Computed values

Q: What does GFN1-xTB (tight binding) give for SnSi$_6$C$_7$ (R3m)?
A: The Hill-averaged shear modulus G$_H$ is 125.7 GPa, the VRH Young's modulus is 312.0 GPa, the single-crystal elastic constant C11 is 397.3 GPa and the single-crystal elastic constant C12 is 127.0 GPa.

Task: estimate the PET-MAD-S 1.6 (machine-learned potential) result for Y2ScGaAlN5 (Cm).
Answer: Hill-averaged shear modulus G$_H$ 61.34 GPa, VRH Young's modulus 164.4 GPa, largest normal-mode wavenumber at the simulation cell's Brillouin-zone center 709.6 cm⁻¹, mixing enthalpy with respect to Cm Y$_3$GaAlN$_5$ and Cm Sc$_3$GaAlN$_5$ 25.99 meV per atom, Poisson's ratio (Hill) 0.340 and longitudinal sound speed in the polycrystalline material 6.821 km s⁻¹

Task: estimate the r2SCAN result for Ga$_2$PSb (C2).
Answer: Hill-averaged shear modulus G$_H$ 43.48 GPa, VRH Young's modulus 107.2 GPa, Poisson's ratio (Hill) 0.233, longitudinal sound speed in the polycrystalline material 5.003 km s⁻¹, polycrystalline shear wave velocity 2.951 km s⁻¹ and Θ$_D$ (elastic) 336.1 K

Task: estimate the PET-OMAD-S (machine-learned potential) result for TaNbAsP (Imm2).
Answer: Hill-averaged shear modulus G$_H$ 92.35 GPa and VRH Young's modulus 236.6 GPa

Q: What does PET-MAD-S 1.6 (machine-learned potential) give for ZrTiGeSi$_3$ (C2)?
A: The Hill-averaged shear modulus G$_H$ is 82.15 GPa and the VRH Young's modulus is 199.6 GPa.

Task: estimate the PET-MAD-S 1.6 (machine-learned potential) result for HfTi$_4$N$_5$ (Immm).
Answer: Hill-averaged shear modulus G$_H$ 147.3 GPa, VRH Young's modulus 367.4 GPa, Poisson's ratio (Hill) 0.247, longitudinal sound speed in the polycrystalline material 7.754 km s⁻¹, polycrystalline shear wave velocity 4.494 km s⁻¹ and Θ$_D$ (elastic) 688.8 K
As measured, Ti0.8Hf0.2N (alloy, Fm-3m) has a Young's modulus of 447 GPa (film, Berkovich nanoindentation).

Task: estimate the PBE result for K$_2$LiAs (Cmcm).
Answer: Hill-averaged shear modulus G$_H$ 8.73 GPa and VRH Young's modulus 22.24 GPa

Task: estimate the PET-OMat-S (machine-learned potential) result for Al6Co2Ni (P-31m).
Answer: Hill-averaged shear modulus G$_H$ 47.73 GPa, VRH Young's modulus 125.8 GPa, largest normal-mode wavenumber at the simulation cell's Brillouin-zone center 345.4 cm⁻¹, mixing enthalpy with respect to P$\bar{3}$m1 Al$_2$Ni and P$\bar{3}$m1 Al$_2$Co 7.825 meV per atom, Poisson's ratio (Hill) 0.318 and longitudinal sound speed in the polycrystalline material 6.260 km s⁻¹

Q: What does PET-OMat-S (machine-learned potential) give for rock-salt yttrium mononitride (Fm$\bar{3}$m)?
A: The Hill-averaged shear modulus G$_H$ is 118.7 GPa, the VRH Young's modulus is 283.2 GPa, the single-crystal elastic constant C11 is 304.8 GPa, the single-crystal elastic constant C12 is 78.02 GPa, the single-crystal elastic constant C44 is 122.4 GPa and the Poisson's ratio (Hill) is 0.193.

Task: estimate the MACE-MPA-0 (machine-learned potential) result for Zr$_3$SnSi$_4$S$_2$O$_{14}$ (Pm).
Answer: Hill-averaged shear modulus G$_H$ 47.85 GPa, VRH Young's modulus 125.3 GPa, largest normal-mode wavenumber at the simulation cell's Brillouin-zone center 966.3 cm⁻¹, mixing enthalpy with respect to Cm Zr$_2$Si$_2$SO$_7$ and Cm Sn$_2$Si$_2$SO$_7$ -3.647 meV per atom, Poisson's ratio (Hill) 0.310 and longitudinal sound speed in the polycrystalline material 6.399 km s⁻¹

Q: What does PBEsol give for LiScTe4 (P21/c) (remark: doubtful)?
A: The Hill-averaged shear modulus G$_H$ is 17.20 GPa, the VRH Young's modulus is 44.37 GPa, the Poisson's ratio (Hill) is 0.290, the longitudinal sound speed in the polycrystalline material is 3.234 km s⁻¹, the polycrystalline shear wave velocity is 1.758 km s⁻¹ and the Θ$_D$ (elastic) is 192.4 K.

Task: estimate the PET-OMat-S (machine-learned potential) result for Hf$_2$Nb$_4$B$_3$C$_2$ (C2).
Answer: Hill-averaged shear modulus G$_H$ 139.1 GPa, VRH Young's modulus 338.1 GPa, largest normal-mode wavenumber at the simulation cell's Brillouin-zone center 679.0 cm⁻¹ and mixing enthalpy with respect to C2 Hf$_2$Nb$_4$C$_5$ and C2 Hf$_2$Nb$_4$B$_5$ -17.82 meV per atom

Q: What does PET-OMAD-S (machine-learned potential) give for Au$_5$CuSn$_6$ (R$\bar{3}$)?
A: The Hill-averaged shear modulus G$_H$ is 25.06 GPa, the VRH Young's modulus is 68.42 GPa, the single-crystal elastic constant C11 is 109.2 GPa, the single-crystal elastic constant C12 is 72.64 GPa, the single-crystal elastic constant C13 is 61.93 GPa and the single-crystal elastic constant C33 is 153.9 GPa.

Q: What does rVV10 give for GeSb$_2$S$_2$Te$_2$ (R3m)?
A: The Hill-averaged shear modulus G$_H$ is 20.15 GPa, the VRH Young's modulus is 51.16 GPa, the single-crystal elastic constant C11 is 79.19 GPa and the single-crystal elastic constant C12 is 28.00 GPa.

Q: What does PBE give for In$_6$P$_2$As$_3$Sb (Cm)?
A: The Hill-averaged shear modulus G$_H$ is 24.84 GPa, the VRH Young's modulus is 63.72 GPa, the largest normal-mode wavenumber at the simulation cell's Brillouin-zone center is 288.6 cm⁻¹, the Poisson's ratio (Hill) is 0.283, the Vickers hardness predicted by an empirical model is 3.750 GPa and the longitudinal sound speed in the polycrystalline material is 3.995 km s⁻¹.

Task: estimate the PBE result for LiGaSSe (P3m1).
Answer: Hill-averaged shear modulus G$_H$ 23.45 GPa, VRH Young's modulus 61.21 GPa, single-crystal elastic constant C11 112.2 GPa, single-crystal elastic constant C12 51.00 GPa, single-crystal elastic constant C13 18.48 GPa and single-crystal elastic constant C33 84.68 GPa

Task: estimate the PET-OMat-S (machine-learned potential) result for Mg3Zn2CdTe6 (P31m).
Answer: Hill-averaged shear modulus G$_H$ 14.80 GPa, VRH Young's modulus 39.07 GPa, largest normal-mode wavenumber at the simulation cell's Brillouin-zone center 248.2 cm⁻¹, mixing enthalpy with respect to P3m1 MgZnTe$_2$ and P3m1 MgCdTe$_2$ -3.162 meV per atom, Poisson's ratio (Hill) 0.320 and longitudinal sound speed in the polycrystalline material 3.517 km s⁻¹

Task: estimate the rigid-ion Morse (force field) result for SnGeSi$_2$O$_8$ (P1).
Answer: Hill-averaged shear modulus G$_H$ 18.65 GPa, VRH Young's modulus 16.35 GPa, largest normal-mode wavenumber at the simulation cell's Brillouin-zone center 1062 cm⁻¹, Poisson's ratio (Hill) -0.561, longitudinal sound speed in the polycrystalline material 2.966 km s⁻¹ and polycrystalline shear wave velocity 2.445 km s⁻¹

Task: estimate the MACE-MPA-0 (machine-learned potential) result for Ge3Sn2SiN8 (Pm).
Answer: Hill-averaged shear modulus G$_H$ 54.92 GPa, VRH Young's modulus 147.9 GPa, largest normal-mode wavenumber at the simulation cell's Brillouin-zone center 804.8 cm⁻¹, mixing enthalpy with respect to Pm Ge$_3$Si$_3$N$_8$ and Pm Ge$_3$Sn$_3$N$_8$ 2.339 meV per atom, Poisson's ratio (Hill) 0.346 and Vickers hardness predicted by an empirical model 8.293 GPa

Q: What does PET-OMat-S+D3(BJ) (machine-learned potential) give for CsYCdTe2Se (Cmcm)?
A: The Hill-averaged shear modulus G$_H$ is 14.75 GPa, the VRH Young's modulus is 36.53 GPa, the largest normal-mode wavenumber at the simulation cell's Brillouin-zone center is 186.9 cm⁻¹, the mixing enthalpy with respect to Cmcm CsYCdSe$_3$ and Cmcm CsYCdTe$_3$ is -1.396 meV per atom, the Poisson's ratio (Hill) is 0.238 and the longitudinal sound speed in the polycrystalline material is 2.813 km s⁻¹.

Task: estimate the MACE-MPA-0+D3(BJ) (machine-learned potential) result for ScAlIn$_2$O$_6$ (R3).
Answer: Hill-averaged shear modulus G$_H$ 83.60 GPa, VRH Young's modulus 216.8 GPa, largest normal-mode wavenumber at the simulation cell's Brillouin-zone center 647.6 cm⁻¹, mixing enthalpy with respect to R3c ScInO$_3$ and R3c AlInO$_3$ 12.84 meV per atom, Poisson's ratio (Hill) 0.297 and longitudinal sound speed in the polycrystalline material 7.063 km s⁻¹

Task: estimate the MACE-MPA-0 (machine-learned potential) result for Mg$_4$S$_3$Te (Pm).
Answer: Hill-averaged shear modulus G$_H$ 16.43 GPa, VRH Young's modulus 44.16 GPa, largest normal-mode wavenumber at the simulation cell's Brillouin-zone center 349.5 cm⁻¹, Poisson's ratio (Hill) 0.344, longitudinal sound speed in the polycrystalline material 5.175 km s⁻¹ and polycrystalline shear wave velocity 2.523 km s⁻¹

Q: What does PET-OMat-S (machine-learned potential) give for Mo3Ru3Co (R3m)?
A: The Hill-averaged shear modulus G$_H$ is 92.05 GPa, the VRH Young's modulus is 245.5 GPa, the single-crystal elastic constant C11 is 391.2 GPa, the single-crystal elastic constant C12 is 202.0 GPa, the single-crystal elastic constant C13 is 151.6 GPa and the single-crystal elastic constant C33 is 423.6 GPa.

Q: What does PET-OMAD-S+D3(BJ) (machine-learned potential) give for ordered InTe0.125S0.125Se0.75 (Cm, monoclinic)?
A: The Hill-averaged shear modulus G$_H$ is 16.81 GPa, the VRH Young's modulus is 43.33 GPa and the Poisson's ratio (Hill) is 0.289.